Simulation summary

Q: What does DFT-r2SCAN give for GdRhSb [Pnma]?
A: The cell volume per atom is 21.6 Å³/atom.

Q: What does DFT-r2SCAN give for Ba3SrSnTeS4 [P4/nmm, tetragonal]?
A: The cell volume per atom is 32.1 Å³/atom.

Experiment gives PtS (P42/mmc) a volume of 18.36 Å³/atom (diffraction).
Q: What does HSE06+D3 give for PtS [P42/mmc]?
A: The cell volume per atom is 18.0 Å³/atom.

Task: estimate the DFT-r2SCAN result for LuSbTe [P4/nmm, tetragonal] (NSP calculation).
Answer: cell volume per atom 27.1 Å³/atom

Task: estimate the r2SCAN+D4 result for Ge5Sb2Te5 [P3m1].
Answer: cell volume per atom 27.6 Å³/atom

In experiments on U2O5 (Pnma), the volume is 16.04 Å³/atom (diffraction).
Q: What does r2SCAN+rVV10 give for U2O5 [Pbam]?
A: The cell volume per atom is 15.9 Å³/atom.

Task: estimate the DFT-r2SCAN result for BaPd(CO3)2 [R-3, rhombohedral].
Answer: cell volume per atom 13.4 Å³/atom

Measurements on AgI (P6mm) find a volume of 34.45 Å³/atom (diffraction).
Q: What does r2SCAN+D4 give for silver iodide [R3m, rhombohedral]?
A: The cell volume per atom is 32.3 Å³/atom.

Task: estimate the DFT-PBE result for Sr2MoO5 [C2/m, monoclinic].
Answer: cell volume per atom 18.1 Å³/atom

Task: estimate the r2SCAN+U result for LiFeAs2O7 [C2, monoclinic].
Answer: cell volume per atom 11.7 Å³/atom

Task: estimate the r2SCAN+rVV10 result for chalcopyrite BeSiAs2 [I-42d, tetragonal].
Answer: cell volume per atom 18.8 Å³/atom

Task: estimate the r2SCAN+U result for MgCoFe4O8 [F-43m, cubic].
Answer: cell volume per atom 10.8 Å³/atom

Task: estimate the r2SCAN+rVV10 result for MnNi2P2 [I4/mmm].
Answer: cell volume per atom 12.6 Å³/atom

Q: What does r2SCAN+rVV10 give for CsMnSe2 [I-4m2]?
A: The cell volume per atom is 29.8 Å³/atom.

When YCd2 (P-3m1) is measured, the volume is 24.09 Å³/atom (diffraction).
Task: estimate the DFT-r2SCAN result for YCd2 [Cmmm].
Answer: cell volume per atom 24.4 Å³/atom

Q: What does DFT-HSE06 give for RbK3Se2 [P42/mcm]?
A: The cell volume per atom is 39.5 Å³/atom.

Q: What does DFT-r2SCAN give for Ba2Rh9Zn2In6 [R-3m, rhombohedral] (NSP calculation)?
A: The cell volume per atom is 19.2 Å³/atom.

Task: estimate the DFT-r2SCAN result for Ni7B2C [Cmc21, orthorhombic].
Answer: cell volume per atom 8.9 Å³/atom

Task: estimate the DFT-PBE result for LuCo5 [P6/mmm].
Answer: cell volume per atom 13.5 Å³/atom

As measured, Mg3BN3 (P63/mmc) has a volume of 12.46 Å³/atom (diffraction).
Q: What does r2SCANh give for magnesium boron nitride [P63/mmc, hexagonal]?
A: The cell volume per atom is 12.3 Å³/atom.

Experimentally, CeCr2Si2C (P4/mmm) has a volume of 14.20 Å³/atom (diffraction).
Q: What does DFT-PBE give for CeCr2Si2C [P4/mmm, tetragonal]?
A: The cell volume per atom is 13.9 Å³/atom.

Task: estimate the DFT-r2SCAN result for TcP3 [P21/m, monoclinic].
Answer: cell volume per atom 14.9 Å³/atom

Task: estimate the DFT-r2SCAN result for Ca2La2Sn3 [I213, cubic].
Answer: cell volume per atom 32.8 Å³/atom

Q: What does DFT-r2SCAN give for Na2B2Te3O13 [P1]?
A: The cell volume per atom is 10.5 Å³/atom.